{"compound": "LaMn2NbO6", "space_group": "No. 7", "method": "r2SCAN", "magnetic moment [μB/atom]": 0.00}
{"compound": "Li2Ni3NbO8", "space_group": "No. 186", "system": "-4.5% biaxial strain in the (0001) plane", "method": "PBE", "largest spin moment on one atom [μB]": 0.704, "energy relative to the unstrained cell [meV/atom]": 35.42, "mean in-plane stress, positive in tension [GPa]": -13.10}
{"compound": "α-tin", "space_group": "No. 227", "method": "GFN1-xTB (tight binding)", "volume [Å³/atom]": 34.4, "lab value": "volume 34.19 Å³/atom (diffraction)"}
{"compound": "TaSnS3Se", "system": "2D sheet, +1% biaxial strain in its plane", "method": "LDA", "density of states within about 0.2 eV of the Fermi level [states/eV per atom]": 0.366}
{"compound": "ilmenite-type LiTaO3", "space_group": "R-3", "method": "PET-MAD-S 1.6+D3(BJ) (machine-learned potential)", "remark": "without LO-TO splitting", "highest zone-center phonon [cm-1]": 777}
{"compound": "CsCl-type rubidium chloride", "method": "PBE", "remark": "without LO-TO splitting", "highest zone-center phonon [cm-1]": 83, "lab value": "RbCl (Fm-3m): highest zone-centre phonon 118 cm⁻¹ (film, far-infrared transmission)"}
{"compound": "tetragonal barium titanate", "space_group": "No. 99", "system": "-0.75% biaxial strain in the (100) plane", "method": "CHGNet 0.3.0+D3(BJ) (machine-learned potential)", "energy relative to the unstrained cell [meV/atom]": 1.008, "mean in-plane stress, positive in tension [GPa]": -1.603}
{"compound": "ordered Sn0.25Si0.75O2", "space_group": "No. 71", "method": "PBEsol", "formation energy [eV/atom]": -2.44}
{"compound": "nickel", "space_group": "No. 225", "method": "LAK", "magnetic moment [μB/atom]": 0.79, "lab value": "saturation moment per atom 0.606 μB (at absolute zero)"}
{"compound": "TaTiSi2", "space_group": "R-3m", "method": "PET-OMat-S (machine-learned potential)", "elastic constant C44 [GPa]": 89.37, "Poisson's ratio (Hill average)": 0.372, "longitudinal speed of sound in a polycrystal [km/s]": 4.971, "transverse speed of sound in a polycrystal [km/s]": 2.241, "elastic Debye temperature [K]": 293.9}
{"compound": "EuMn6Ge5Si", "space_group": "No. 63", "method": "PBE+U", "lattice constant a [Å]": 8.155, "lattice constant b [Å]": 17.96, "lattice constant c [Å]": 5.188}
{"compound": "Pb2TiSnO6", "space_group": "No. 99", "method": "PBEsol", "remark": "doubtful", "electron effective mass [m_e]": 0.77}
{"compound": "antiperovskite Fe3RhN", "space_group": "Pm-3m", "method": "PBEsol", "volume [Å³/atom]": 10.8}
{"compound": "BiSb3S6", "space_group": "No. 160", "method": "SevenNet-l3i5+D3(BJ) (machine-learned potential)", "remark": "without LO-TO splitting", "highest zone-center phonon [cm-1]": 288}
{"compound": "Mo3WTe8", "space_group": "Imm2", "method": "LDA", "theoretical band gap [eV]": 0.76}
{"compound": "cubic perovskite barium stannate", "system": "started as P4mm", "method": "PBEsol", "volume [Å³/atom]": 14.1, "lab value": "volume 13.87 Å³/atom (diffraction)"}
{"compound": "dicobalt silicide", "space_group": "No. 225", "method": "PBE", "volume [Å³/atom]": 12.2, "lab value": "Co2Si (Pnma): volume 10.89 Å³/atom (diffraction)"}
{"compound": "Hf4ZrS2Se8", "space_group": "No. 164", "system": "at 3 GPa", "method": "PBE+D3(BJ)", "lattice constant a [Å]": 3.641, "lattice constant c [Å]": 28.89, "density [g/cm³]": 7.513, "mean distance to the nearest neighbour [Å]": 2.615, "shortest distance from S to its first shell of neighbours [Å]": 2.524, "longest distance from S to its first shell of neighbours [Å]": 2.524}
{"compound": "tetragonal strontium titanate", "system": "+1.5% biaxial strain in the (001) plane, other dimensions held", "method": "PBEsol", "energy relative to the unstrained cell [meV/atom]": 6.125, "mean in-plane stress, positive in tension [GPa]": 5.789}
{"compound": "Ga2ScAlO6", "space_group": "R-3", "method": "PBEsol", "static dielectric constant": 16.6}
{"compound": "Au4GaPb", "space_group": "No. 146", "system": "at 12 GPa", "method": "PBEsol", "volume [Å³/atom]": 17.6}
{"compound": "TiTaNbN3", "space_group": "No. 156", "system": "at 20 GPa", "method": "PBEsol", "lattice constant a [Å]": 2.981, "lattice constant c [Å]": 7.457, "density [g/cm³]": 10.53, "mean distance to the nearest neighbour [Å]": 2.105, "shortest distance from Ta to its first shell of neighbours [Å]": 2.136, "longest distance from Ta to its first shell of neighbours [Å]": 2.140}
{"compound": "K4PtPd", "space_group": "No. 166", "method": "PBEsol", "bulk modulus [GPa]": 14}
{"compound": "ordered In0.5Ga0.5Sb", "space_group": "No. 31", "method": "r2SCAN", "volume [Å³/atom]": 31.9}